Relaxed structures from a DFT study of Pb on Al's site in MgAl2O4 (Fd-3m)

They can include metastable forms and reference structures, such as a clean host or a free molecule. Learned potentials proposed many of the starting structures, and made any amorphous part.

A periodic cell (Al23Mg12O48Pb, net moment 1 μB), relaxed in DD-RSH-CAM:
84
Lattice="-8.0847 -4.0424 4.0424 -4.0424 4.0424 8.0847 -4.0424 8.0847 -4.0424" pbc="T T T"
Al -6.06 8.085 -2.017
O -5.91 6.169 -1.922
Al -3.976 6.152 -1.929
O -9.921 3.968 -0.133
O -5.971 7.956 -0.113
Al -2.012 2.023 0.004
Al -8.029 4.043 -0.046
Al -6.053 6.065 0
O -4.164 6.222 -0.05
O -3.915 1.901 0.123
O -6.136 4.173 0.112
O -7.944 5.908 0.051
Mg -7.071 1.013 1.014
Mg -11.153 4.982 0.964
Mg -7.062 9.11 0.971
O -7.941 4.117 1.844
O -8.289 7.87 1.849
O -3.921 0.107 1.91
O -2.133 1.906 1.913
Al -8.131 5.976 1.93
O -6.197 5.96 1.922
O -10.144 1.979 1.973
Al -4.032 2.022 2.021
Al -6.047 4.044 2.016
Al -10.012 0.066 2.105
O -5.931 2.138 2.129
O -4.143 3.937 2.132
O -10.047 6.108 2.07
O -8.148 -0.112 2.179
O -12.25 3.968 2.196
Mg -5.047 -1.011 3.037
Mg -5.002 7.06 3.03
Mg -9.037 3.107 3.08
O -8.291 5.874 3.826
O -10.268 7.87 3.828
O -8.203 -1.935 3.915
O -4.149 2.142 3.919
O -5.93 3.923 3.927
O -9.938 -0.112 3.969
Al -8.073 0 4.044
Al -6.052 2.02 4.038
Al -4.026 4.043 4.036
Al -10.187 5.976 3.986
Pb -8.072 8.078 4.045
O -6.209 0.114 4.117
Al -12.163 4.043 4.088
O -7.946 1.936 4.171
O -10.273 4.117 4.176
O -12.066 5.908 4.173
O -5.875 8.303 4.258
O -7.859 10.286 4.258
Mg -11.102 1.013 5.046
Mg -7.052 5.01 5.065
Mg -11.146 9.11 5.055
O -8 0.114 5.908
O -3.918 4.162 5.941
O -10.195 5.96 5.92
Al -6.134 -0.062 5.983
O -6.155 1.88 5.962
O -12.005 4.173 5.981
Al -8.079 2.02 6.065
Al -10.101 4.044 6.07
Al -12.117 6.064 6.064
O -12.23 7.956 6.146
Al -14.133 8.085 6.057
O -9.988 2.138 6.186
O -8.19 3.923 6.187
O -14.039 6.169 6.207
O -5.951 6.207 6.166
O -7.859 8.303 6.242
Mg -9.08 -1.011 7.07
Mg -5.052 3.073 7.065
Mg -9.087 7.06 7.115
O -8.198 2.142 7.968
O -9.985 3.937 7.973
O -12.167 6.222 7.953
Al -10.096 2.022 8.085
Al -8.081 4.043 8.091
Al -14.046 6.152 8.141
O -10.207 0.107 8.196
O -11.994 1.901 8.202
O -6.176 4.162 8.199
O -10.204 1.906 9.984
Al -12.113 2.023 10.105

A periodic cell (Al23Mg12O48Pb, charge -1), relaxed in DD-RSH-CAM:
84
Lattice="-8.0847 -4.0424 4.0424 -4.0424 4.0424 8.0847 -4.0424 8.0847 -4.0424" pbc="T T T"
Al -6.064 8.081 -2.013
O -5.914 6.171 -1.927
Al -3.954 6.161 -1.917
O -3.76 4.326 -1.71
O -9.901 3.979 -0.153
Al -8.011 4.047 -0.072
O -5.996 7.961 -0.111
Al -2.009 2.023 0
O -7.935 5.895 0.027
Al -6.056 6.07 -0.001
O -4.189 6.251 -0.022
O -3.914 1.899 0.12
O -6.115 4.184 0.1
Mg -11.17 4.933 0.948
Mg -7.105 1.016 1.007
Mg -7.092 9.094 0.987
O -7.921 4.097 1.793
O -8.329 7.827 1.773
O -3.928 0.107 1.908
O -2.137 1.905 1.912
Al -8.157 5.958 1.916
O -6.202 5.965 1.931
O -10.107 2.037 2.011
Al -4.035 2.022 2.018
Al -6.047 4.047 2.002
O -10.083 6.076 2.034
Al -9.993 0.112 2.124
O -5.931 2.136 2.122
O -4.141 3.937 2.125
O -8.126 -0.121 2.211
O -12.27 3.979 2.216
Mg -5.05 -1.01 3.052
Mg -9.01 3.193 3.107
Mg -5.011 7.084 3.057
O -8.356 5.683 3.762
O -10.334 7.829 3.79
O -8.205 -1.959 3.914
O -4.151 2.144 3.916
O -5.926 3.923 3.92
O -9.909 -0.12 3.991
Al -6.056 2.022 4.038
Al -4.027 4.043 4.032
Al -10.2 5.959 3.962
Al -8.067 0 4.051
O -6.223 0.125 4.11
Al -12.188 4.047 4.105
Pb -8.031 8.01 4.077
O -7.943 1.962 4.175
O -10.324 4.096 4.197
O -12.088 5.897 4.182
O -7.824 10.338 4.294
Mg -11.11 1.017 5.015
Mg -7.07 5.003 5.047
Mg -11.128 9.094 5.025
O -8.007 0.124 5.896
O -3.919 4.158 5.938
O -10.186 5.964 5.915
Al -6.13 -0.082 5.986
O -6.151 1.887 5.966
O -12.017 4.184 6.002
Al -8.079 2.022 6.062
Al -10.115 4.047 6.07
Al -12.118 6.07 6.06
O -12.228 7.961 6.12
Al -14.13 8.081 6.053
O -9.995 2.136 6.187
O -8.197 3.923 6.192
O -14.044 6.17 6.203
O -5.956 6.208 6.161
Mg -9.067 -1.011 7.067
Mg -5.03 3.058 7.088
Mg -9.061 7.083 7.105
O -12.137 6.253 7.927
O -8.201 2.143 7.967
O -9.993 3.937 7.977
Al -10.099 2.021 8.083
Al -8.086 4.043 8.091
O -10.21 0.107 8.19
O -11.997 1.899 8.204
O -6.18 4.158 8.198
Al -14.033 6.162 8.164
O -13.818 4.329 8.36
O -10.205 1.905 9.981
Al -12.117 2.023 10.109

A periodic cell (Al23Mg12O48Pb, charge -2, net moment 1 μB), relaxed in DD-RSH-CAM:
84
Lattice="-8.0847 -4.0424 4.0424 -4.0424 4.0424 8.0847 -4.0424 8.0847 -4.0424" pbc="T T T"
O -5.923 6.189 -1.93
Al -3.937 6.221 -1.893
O -3.766 4.396 -1.727
O -9.833 4.028 -0.193
Al -7.978 4.047 -0.118
O -6.05 7.961 -0.081
Al -2.016 2.018 -0.008
O -7.921 5.88 -0.011
Al -6.07 6.069 -0.005
O -4.218 6.257 0.001
O -3.926 1.905 0.109
O -6.09 4.177 0.07
Mg -11.229 4.811 0.898
Mg -7.117 1.027 1.007
Mg -7.145 9.089 1.033
O -7.903 4.066 1.736
O -8.372 7.741 1.721
O -3.948 0.114 1.906
O -2.16 1.913 1.913
Al -8.202 5.916 1.882
O -6.216 5.947 1.92
Al -2.045 0.002 2.046
Al -4.048 2.026 2.016
Al -6.052 4.05 1.986
O -10.156 6.028 1.971
Al -10.018 0.135 2.11
O -10.066 2.067 2.061
O -5.937 2.139 2.119
O -4.148 3.938 2.125
O -8.143 -0.121 2.197
O -12.32 4.028 2.295
Mg -5.061 -1.017 3.063
Mg -8.993 3.284 3.134
Mg -5.087 7.09 3.091
O -8.46 5.547 3.668
O -10.41 7.74 3.754
O -8.217 -1.965 3.91
O -4.17 2.147 3.923
O -5.949 3.94 3.916
Al -10.246 5.916 3.926
O -9.93 -0.121 3.985
Al -8.09 0.005 4.037
Al -6.08 2.034 4.039
Al -4.049 4.047 4.038
Pb -8.091 8.09 4.04
O -6.25 0.131 4.089
Al -12.246 4.047 4.15
O -7.963 1.975 4.164
O -10.391 4.066 4.225
O -12.139 5.88 4.207
O -7.722 10.632 4.406
Mg -11.121 1.026 5.01
Mg -7.123 5.102 5.005
Mg -11.095 9.089 4.983
O -8.039 0.131 5.876
O -6.183 1.883 5.944
O -3.927 4.155 5.938
O -10.208 5.948 5.912
Al -6.163 -0.125 5.964
Al -8.088 2.034 6.047
O -12.058 4.176 6.038
Al -10.142 4.05 6.076
Al -12.133 6.068 6.058
O -12.209 7.96 6.078
O -10.009 2.139 6.191
O -8.211 3.94 6.179
O -14.058 6.19 6.205
O -5.955 6.212 6.172
Mg -9.036 7.09 7.042
Mg -9.064 -1.017 7.067
Mg -5.016 2.993 7.112
O -12.128 6.257 7.91
O -8.205 2.147 7.957
O -10.002 3.938 7.979
Al -10.112 2.026 8.079
Al -8.089 4.047 8.078
O -10.221 0.114 8.18
O -12.018 1.905 8.202
O -6.19 4.155 8.2
Al -14.021 6.22 8.191
O -13.858 4.395 8.361
O -10.215 1.913 9.968
Al -10.082 0.003 10.083
Al -12.135 2.018 10.111

A periodic cell (Al23Mg12O48Pb, charge -3), relaxed in DD-RSH-CAM with forces of up to 0.21 eV/Å left:
84
Lattice="-8.0847 -4.0424 4.0424 -4.0424 4.0424 8.0847 -4.0424 8.0847 -4.0424" pbc="T T T"
O -5.924 6.211 -1.922
Al -3.922 6.267 -1.88
O -3.748 4.458 -1.711
Al -7.942 4.047 -0.153
O -9.779 4.067 -0.224
O -6.082 7.967 -0.05
Al -2.007 2.011 -0.013
O -6.058 4.171 0.039
O -7.904 5.875 -0.025
Al -6.07 6.069 -0.006
O -4.237 6.265 0.021
O -3.921 1.907 0.101
Mg -11.246 4.757 0.88
Mg -7.119 1.034 1.003
Mg -7.18 9.088 1.087
O -7.872 4.029 1.683
O -8.384 7.687 1.721
O -3.952 0.118 1.905
O -2.166 1.919 1.914
Al -8.215 5.874 1.874
O -6.217 5.927 1.914
O -10.184 6.005 1.938
Al -4.047 2.027 2.015
Al -6.044 4.043 1.971
Al -2.052 0.011 2.061
Al -10.017 0.159 2.111
O -10.035 2.089 2.087
O -5.927 2.134 2.118
O -4.144 3.934 2.125
O -8.138 -0.119 2.195
O -12.35 4.067 2.348
Mg -5.056 -1.024 3.066
Mg -8.976 3.338 3.15
Mg -5.142 7.093 3.127
O -8.533 5.344 3.594
O -10.429 7.68 3.737
O -8.21 -1.964 3.914
O -4.174 2.147 3.929
O -5.954 3.947 3.91
Al -10.256 5.872 3.912
O -9.927 -0.12 3.989
Al -8.089 0.005 4.035
Al -6.087 2.043 4.045
Al -4.06 4.048 4.049
Pb -8.108 8.08 4.047
O -6.248 0.128 4.085
O -7.968 1.974 4.156
Al -12.283 4.047 4.187
O -12.158 5.871 4.226
O -10.444 4.029 4.254
O -7.646 10.833 4.481
Mg -11.04 9.088 4.945
Mg -11.125 1.032 5.002
Mg -7.169 5.194 4.962
O -8.042 0.13 5.873
O -6.197 1.881 5.929
O -3.921 4.147 5.943
O -10.217 5.925 5.913
Al -6.163 -0.15 5.964
Al -8.083 2.042 6.038
O -12.178 7.966 6.048
Al -10.157 4.042 6.083
O -12.089 4.17 6.071
Al -12.134 6.068 6.059
O -10.01 2.133 6.197
O -8.217 3.946 6.173
O -14.052 6.21 6.206
O -5.94 6.213 6.186
Mg -8.998 7.092 6.985
Mg -9.054 -1.022 7.072
Mg -4.972 2.9 7.159
O -12.112 6.261 7.893
O -8.198 2.146 7.952
O -10.001 3.934 7.983
Al -10.112 2.025 8.078
Al -8.077 4.048 8.066
O -10.221 0.118 8.175
O -12.026 1.907 8.205
O -6.183 4.148 8.206
Al -14.01 6.264 8.204
O -13.862 4.451 8.373
O -10.213 1.918 9.959
Al -10.068 0.009 10.075
Al -12.14 2.009 10.118
